Simulation summary

r²SCAN predicts that orthorhombic AgPdSrBa in Amm2 (biaxially strained by -2% in the (001) plane) (remark: without LO-TO splitting) has an ω_max(Γ) of 121 cm^-1.

SevenNet-0 (machine-learned potential) gives Hg2Be4S3Se3 in P3m1 a lowest zone-centre optic mode frequency (negative when imaginary) of 26.05 cm^-1.

G0W0+BSE gives SrCd2TeO6 in R-3 a real part of the complex refractive index at 589 nm with excitonic effects of 2.000.

GGA-PBEsol predicts that K2TeS3 in Cc has a lowest zone-centre optic mode frequency (negative when imaginary) of 52.28 cm^-1, an average high-frequency dielectric constant of 4.312 and a direction-averaged n(0) of 2.076.

WC predicts that MgScCu4 in F-43m (+2% uniaxial strain along [111], other dimensions held) has a density of states N(E) averaged over approximately EF ± 0.2 eV of 0.534 states/eV per atom.

optB86b-vdW predicts that bcc Ta (biaxially strained by -1.5% in the (111) plane) has a calculated energy gap of 0.00 eV. Experimentally, unstrained Ta (Im-3m) has a band gap of 0 eV (a metal, no gap).

PET-OMat-S (machine-learned potential) gives tetragonal Ir₂Mg₂P in P4/mbm a lowest zone-centre optic mode frequency (negative when imaginary) of -159.3 cm^-1.

LDA predicts that rhombohedral Al₂GaInN₄ in R3m has a calculated minimum direct band gap of 1.119 eV.

GGA-PBEsol predicts that wolframite-type InVO4 in P2/c (-0.75% biaxial strain in the (100) plane) has a lowest zone-centre optic mode frequency (negative when imaginary) of 80.94 cm^-1, an average high-frequency dielectric constant of 6.898 and a direction-averaged n(0) of 2.627.

r²SCAN gives trigonal AlYMgSi₂ in P3m1 a lowest zone-centre optic mode frequency (negative when imaginary) of 154.4 cm^-1.

GGA-PBEsol gives tetragonal MgHf₅ in P4/mmm a cell volume per atom of 21.7 Å³/atom.

r²SCAN predicts that MoTaNb2W4 in C2/m has a ρ(300 K) of 5.1 μΩ-cm.